crystal & space group & case & theory & cell volume per atom [Å3/atom] & measured \\
\hline
Te$_4$O$_{11}$F$_2$ & C2 & - & r2SCAN & 11.4 & - \\
YFeSi & P4/nmm & NSP calculation & r2SCAN+rVV10 & 17.4 & - \\
Sr2GaOsO6 & P4/mmm & - & r2SCAN & 12.1 & - \\
ordered YSe$_{0.5}$S$_{0.5}$ & R$\bar{3}$m & - & PBE & 22.6 & - \\
ReO2 & Fm-3m & - & PBE & 9.8 & ReO2 (Pbcn): volume = 10.41 Å³/atom (diffraction) \\
InNbO$_3$ & R3m & - & r2SCAN & 13.7 & - \\
DyAsS & Pnma & - & PBE & 20.9 & - \\
Ca(HSO$_4$)$_2$·H$_2$O & C2 & - & r2SCAN+rVV10 & 10.7 & - \\